{"compound": "ordered PbSe₀.₅Te₀.₅", "space_group": "R-3m", "system": "ε_biax = -1.5% in the (0001) plane", "method": "CHGNet 0.3.0 (machine-learned potential)", "volume [Å³/atom]": 32.5}
{"compound": "rock-salt germanium carbide", "space_group": "Fm-3m", "method": "PBEsol", "volume [Å³/atom]": 10.2}
{"compound": "potassium hexachloroplumbate", "space_group": "P-3m1", "method": "optB86b-vdW", "volume [Å³/atom]": 27.9}
{"compound": "ZnLuNO", "space_group": "Pmma", "method": "r2SCAN", "volume [Å³/atom]": 13.4}
{"compound": "KTlSi", "space_group": "P-6m2", "method": "r2SCAN", "volume [Å³/atom]": 32.1}
{"compound": "Y2LuAlO", "space_group": "P4/mmm", "system": "at 15 GPa", "method": "MS0", "volume [Å³/atom]": 18.0}
{"compound": "ordered In₀.₆Ga₀.₄As₀.₂Sb₀.₈", "space_group": "R3m", "system": "uniaxial strain ∥ [0001]: -0.75%", "method": "HISS+SOC", "volume [Å³/atom]": 30.4}
{"compound": "Ba3PdO4", "space_group": "I4/mmm", "method": "GAM", "volume [Å³/atom]": 19.3}
{"compound": "K₂MgGeSe₄", "space_group": "I-42m", "method": "LDA", "volume [Å³/atom]": 25.0}
{"compound": "indium tantalate", "space_group": "C2/m", "method": "r2SCAN", "volume [Å³/atom]": 14.2, "expt.": "InTaO4 (P2/c): volume 11.98 Å³/atom (diffraction)"}
{"compound": "BaSrPtZn", "space_group": "R3m", "method": "HSE12+SOC", "volume [Å³/atom]": 35.9}
{"compound": "BaCoCuP₂", "space_group": "I-4m2", "method": "vdW-DF2", "volume [Å³/atom]": 20.6}